Calculated properties

According to GGA-PBE, HfSnSi2O8 (space group I-4m2) (on the lattice of HfGeSi2O8) has a mean NN distance of 1.696 Å and an average Sn-site bond length (8 nearest neighbors) of 2.173 Å.
According to GGA-PBEsol, WO3 (space group Pm-3m) has an energy difference ΔE with respect to the P6/mmm phase of 0.94 meV atom⁻¹.
At the GGA-PBEsol level, rhombohedral Li₅NCl₂ (space group R3̄m, rhombohedral) (at 3 GPa) shows a lowest optical phonon frequency at Γ (imaginary shown as negative) of 120.0 cm^-1.
At the r2SCAN meta-GGA level, tetragonal Li₂SrTa₂O₇ (space group I4/mmm, tetragonal) (-1.5% uniaxial strain parallel to [001]) shows a cell volume per atom of 11.8 Å^3/atom. Experimentally, unstrained Li2SrTa2O7 (I4/mmm) has a volume of 11.83 Å³/atom (diffraction).